When AgSbS (Pnma) is calculated with r²SCANh, the theoretical VBM–CBM gap is 0.84 eV.

We ran optB88-vdW on RbAu3Si (R3m) (+1.5% biaxial strain in the (11-20) plane) and found that its strain energy is 2.638 meV atom⁻¹ and its average in-plane normal stress (+ tensile, − compressive) is 1.151 GPa.

When hcp Al (P63/mmc) (+0.8% uniaxial strain along [0001]) is calculated with EAM (force field) (remark: without LO-TO splitting), the ω_max(Γ) is 284 cm^-1.

When AlGa3SbAs3 (Pm) is calculated with PET-OMat-S (machine-learned potential), the frequency of the lowest Γ-point optical mode (negative values denote imaginary frequencies) is 44.76 cm^-1.

When Ru2PtAl3 (Cmmm) is calculated with DFT-PBEsol, the intrinsic resistivity at 300 K is 4.3 micro-ohm cm.

We ran DFT-PBEsol on Li2CdSiSe2STe (Cm) (+2.4% biaxial strain in the (001) plane) and found that its frequency of the lowest Γ-point optical mode (negative values denote imaginary frequencies) is 50.59 cm^-1, its ⟨ε∞⟩ is 6.335 and its long-wavelength index of refraction (isotropic average) is 2.517.

We ran r²SCAN+rVV10 on AgAlSnTe2S2 (C2) (remark: doubtful: it includes the strain energy of another functional's geometry) and found that its formation energy referenced to the I-4 phases of AgAlSnTe4 and AgAlSnS4 is 20.75 meV atom⁻¹.

We ran HSE06+D3(BJ) on InAlSe3 (C2/m) (at 3 GPa) and found that its theoretical VBM–CBM gap is 1.20 eV.

When BeCdGe2P4 (I-4) is calculated with DFT-PBEsol (remark: doubtful), the ⟨ε∞⟩ is 12.10, the lattice thermal conductivity (κxx + κyy + κzz)/3 at 300 K is 19.40 W/m-K, the lattice thermal conductivity perpendicular to the c axis at 300 K is 20.17 W/m-K, the c-axis component of the lattice thermal conductivity tensor at 300 K is 17.85 W/m-K, the isotopically pure lattice thermal conductivity κ_pure at 300 K, averaged over x, y and z is 20.94 W/m-K and the long-wavelength index of refraction (isotropic average) is 3.478.

We ran HISS+SOC on alpha-rubidium azide and found that its theoretical VBM–CBM gap is 6.07 eV.

When AgMn2InTe4 (I-42m) (-0.75% biaxial strain in the (001) plane) is calculated with DFT (r2SCAN), the largest on-site spin moment is 4.448 μ_B, the strain energy is 0.456 meV atom⁻¹ and the average in-plane normal stress (+ tensile, − compressive) is -0.297 GPa.

We ran DFT (LDA) on Sr2LuBiO6 (Fm-3m) (remark: doubtful) and found that its hole eff. mass (directional harmonic avg.) is 0.870 mₑ.

When Cs2PbCl2At2 (I4/mmm) (at 1.5 GPa) is calculated with DFT (LDA) (remark: without LO-TO splitting), the ω_max(Γ) is 175 cm^-1.

When monocalcium aluminate (P21/m) (-1.2% uniaxial strain along [100]) is calculated with PET-OMat-S (machine-learned potential), the strain energy is 1.795 meV atom⁻¹ and the uniaxial stress (tension positive) is -4.536 GPa.

When Zn2Hg2STe3 (R3m) is calculated with hybrid DFT (HSE06), the theoretical direct gap Eg,dir is 0.173 eV.

We ran DFT (r2SCAN) on TiAu5 (P-62m) (on the lattice of ScAu5) and found that its ρph(300 K) in the ab plane is 39.63 micro-ohm cm, its phonon contribution to the c-axis resistivity at 300 K is 37.32 micro-ohm cm, its λep is 0.778 and its 300 K electron mean free path is 3.764 nm.

When SbBP2 (P3m1) is calculated with PET-OMat-S (machine-learned potential), the E_f is 0.17 eV per atom.

We ran DFT (LDA) on TiZr2Si2 (P4/mbm) and found that its V/N is 16.9 A^3/atom.

When Heusler MnCo2Ge (+0.8% uniaxial strain along [111]) is calculated with DFT (r2SCAN), the net magnetic moment μ is 1.26 μB/atom. When unstrained MnCo2Ge (Fm-3m) is measured, the saturation moment per atom is 1.278 μB (saturation magnetisation).

When ScInAl2O6 (P-3m1) is calculated with DFT-PBEsol, the frequency of the lowest Γ-point optical mode (negative values denote imaginary frequencies) is 110.0 cm^-1, the ⟨ε∞⟩ is 4.027, the long-wavelength index of refraction (isotropic average) is 2.007 and the refractive index difference ne − no is -0.068.

We ran DFT (r2SCAN) on SrH2CdO2Cl2 (P3m1) (remark: doubtful) and found that its hole eff. mass (directional harmonic avg.) is 3.071 mₑ.

When Ca5Pd (P-62m) is calculated with optB88-vdW, the frequency of the lowest Γ-point optical mode (negative values denote imaginary frequencies) is -35.17 cm^-1.

When Hf3NbCN3 (I4mm) is calculated with DFT (r2SCAN), the E_f is -1.58 eV per atom.

We ran hybrid DFT (HSE06) on AlNbO4 (Cmmm) (+2% biaxial strain in the (100) plane) and found that its longest Al bond length in the first coordination shell is 2.010 Å and its strain perpendicular to the (100) plane is -0.384 %.